Calculated properties

According to DFT-PBEsol, substitutional Li on the Ag site (Li_Ag) in Ti3Ag (#129) (substitution level 1/8) has an average DOS within approximately ±0.4 eV of the Fermi level of 1.157 states/eV per atom. According to DFT-r2SCAN, MgZn2S2Te (#156) has a lattice parameter a of 4.059 Å and a unit-cell parameter c of 9.896 Å. At the SevenNet-0 (machine-learned potential) level, a neutral K vacancy in K2PtTe2 (C2/m) (35-atom cell, from the pure elements) shows a defect formation energy of 1.5 eV. At the DFT-r2SCAN level, YPd5Ga (#123) shows a lattice parameter a of 4.085 Å and a unit-cell parameter c of 7.066 Å. At the DFT-r2SCAN level, substitutional Sb on the Bi site (Sb_Bi) in CaCuBi (#129) (substitution level 1/8) shows a lattice parameter a of 4.556 Å, a unit-cell parameter c of 6.997 Å, a ⟨d⟩ from the doped site to its 4 NNs of 2.680 Å and a change in cell volume per atom of -0.683 %. According to DFT (LDA), DySI (Pmmn) (remark: not the ground state) has a largest on-site spin moment of 4.793 Bohr magnetons. According to LAK, ordered Hf0.5Zr0.5Si (#26) has an average DOS within approximately ±0.4 eV of the Fermi level of 0.258 states/eV per atom. At the DFT-r2SCAN level, Ag2CrGaF8 (0 1 0) (#65) (11.4 Å thick layer) shows a magnetic moment of 0.2 μB per atom. According to DFT-HSE06, CaP4 (P21/c) has a minimum interatomic distance of 2.167 Å. According to EAM (force field), Mg2Au9 (#12) has a bulk elastic modulus of 132 GPa. According to MS-B86bl, Zr3PtRhPdAlIn2 (#6) has a formation energy per atom of -0.9 eV per atom. When undoped MgGeO3 (Pbca) is measured, the optical gap is 5.68 eV (polycrystal, 295 K, diffuse reflectance). According to DD-r2SCANH, substitutional Ru on the Ge site (Ru_Ge) in MgGeO3 ilmenite (substitution level 1/8) (remark: doubtful) has a calculated maximum gap around the Fermi energy of 3.859 eV.